First-principles data

| compound | space group | system | method | remark | result | lab value |
|---|---|---|---|---|---|---|
| Sn2GeSiO8 | C2/m | neutral Si-on-Sn antisite, 36-atom cell | HSE06@PBE | - | calculated widest gap near the Fermi level 2.723 eV; calculated gap between filled and empty levels 2.723 eV | - |
| B3P2N | No. 36 | - | DFT-r2SCAN | - | calculated widest gap near the Fermi level 1.866 eV; calculated gap between filled and empty levels 1.866 eV | - |
| Al2InP3 | No. 156 | - | RPBE | - | calculated widest gap near the Fermi level 1.460 eV; calculated gap between filled and empty levels 1.460 eV | - |
| zincblende MgTe | - | neutral Va_Te center, supercell of 32 atoms | PBE0@PBE | - | calculated widest gap near the Fermi level 2.978 eV; calculated gap between filled and empty levels 2.978 eV | undoped MgTe (F-43m): band gap 3.5 eV (quoted in the Experimental column of Table 1) |
| Na3As | No. 194 | neutral H_i center, supercell of 24 atoms | DFT-PBEsol | doubtful: the moment doesn't fit the electron count, so bands are partly filled on this k-mesh | calculated widest gap near the Fermi level 0.461 eV; calculated gap between filled and empty levels 0.000 eV | - |
| K2BrI | No. 123 | - | DFT-PBE | - | calculated widest gap near the Fermi level 3.126 eV; calculated gap between filled and empty levels 3.126 eV | - |
| B1 RbBr | - | S_Br center, x_S = 12.5% | DFT-PBEsol | - | calculated widest gap near the Fermi level 3.379 eV; calculated gap between filled and empty levels 0.000 eV | undoped RbBr (rocksalt, Fm-3m): band gap 7.4 eV |
| GaAl5P6 | P3m1 | neutral Al vacancy (site 3 of 5), 36-atom cell | DFT-r2SCAN | - | calculated widest gap near the Fermi level 1.141 eV; calculated gap between filled and empty levels 0.000 eV | - |
| Zn2Mg2SeTe3 | No. 6 | Sb_Te center (site 3 of 3), biaxially strained by +2% in (001) (hexagonal {0001}), doped at 1 in 12 | DFT (LDA) | doubtful | calculated widest gap near the Fermi level 0.209 eV | - |
| scotlandite (PbSO3) | - | Tl_Pb center, substituted fraction x = 1/6 | DFT-r2SCAN | - | calculated widest gap near the Fermi level 3.623 eV; calculated gap between filled and empty levels 0.000 eV | - |
| Mg2GeSiN4 | No. 4 | - | HSE06@PBE | - | calculated widest gap near the Fermi level 4.856 eV; calculated gap between filled and empty levels 4.856 eV | - |
| Al2GaP3 | No. 156 | Si_P center (next to 1 Al and 3 Ga), x_Si = 8.33% | DFT-HSE06 | - | calculated widest gap near the Fermi level 1.559 eV; calculated gap between filled and empty levels 0.000 eV | - |
| M'-TaYO4 | - | neutral Va_Y center, supercell of 24 atoms | HSE06@PBE | - | calculated widest gap near the Fermi level 3.387 eV; calculated gap between filled and empty levels 0.954 eV; net spin moment of the cell 3 μB; largest spin moment on one atom 0.311 μB | TaYO4 (P2/c): optical gap 5.1 eV (at an unstated temperature, from absorption and luminescence, on a powder) |
| Si5GeN8 | No. 9 | S_N center (site 5 of 8), substituted fraction x = 1/16 | DFT-PBE | - | calculated widest gap near the Fermi level 3.297 eV; calculated gap between filled and empty levels 0.000 eV | - |
| Mg2Br3I | No. 156 | Au_Mg center (next to 6 Br), substituted fraction x = 1/8 | PBE+D3(BJ) | doubtful: the moment doesn't fit the electron count, so bands are partly filled on this k-mesh | calculated widest gap near the Fermi level 2.186 eV; calculated gap between filled and empty levels 0.000 eV | - |
| BaSrTi2O6 | P4mm | neutral Ti vacancy (5-fold site), 30-atom cell | DFT-PBE | doubtful: the moment doesn't fit the electron count, so bands are partly filled on this k-mesh | calculated widest gap near the Fermi level 1.283 eV; calculated gap between filled and empty levels 0.000 eV | Ba0.5Sr0.5TiO3 (alloy, Pm-3m): optical gap 3.96 eV (film) |
| MoWS4 | No. 51 | Nb_Mo center, substituted fraction x = 1/4 | GFN1-xTB (tight binding) | - | calculated widest gap near the Fermi level 1.276 eV; calculated gap between filled and empty levels 0.000 eV | undoped MoWS4 (alloy, P63/mmc): band gap 1.4 eV (photoluminescence at ambient conditions) |
| AlScN2 | No. 31 | neutral Sc_Al center, supercell of 32 atoms | DFT-HSE06 | - | calculated widest gap near the Fermi level 3.740 eV; calculated gap between filled and empty levels 3.740 eV | - |
| NiAs2O4 | No. 135 | - | DFT-HSE06 | - | calculated widest gap near the Fermi level 3.706 eV; calculated gap between filled and empty levels 3.706 eV; largest spin moment on one atom 1.713 μB | - |
| Zn2CdMgO4 | No. 6 | - | PBEsol+D3 | - | calculated widest gap near the Fermi level 0.873 eV; calculated gap between filled and empty levels 0.873 eV | - |
| MgGeN2 | No. 166 | Ag_Mg center, substituted fraction x = 1/7 | PBE+D3(BJ) | - | calculated widest gap near the Fermi level 1.365 eV; calculated gap between filled and empty levels 0.000 eV | MgGeN2 (Pna21): band gap 4.28 eV (film, optical transmittance) |
| ZnMgO2 | No. 166 | - | r2SCAN0 | - | calculated widest gap near the Fermi level 5.670 eV; calculated gap between filled and empty levels 5.670 eV | Mg0.5Zn0.5O (alloy): band gap 4.5 eV (film) |
| AlInSb2 | No. 115 | - | DFT-PBE | - | calculated widest gap near the Fermi level 0.248 eV; calculated gap between filled and empty levels 0.248 eV | - |
| ferroelectric SnPS3 | - | neutral Va_S center (site 1 of 6), supercell of 40 atoms | HSE03 | - | calculated widest gap near the Fermi level 2.552 eV; calculated gap between filled and empty levels 2.552 eV | - |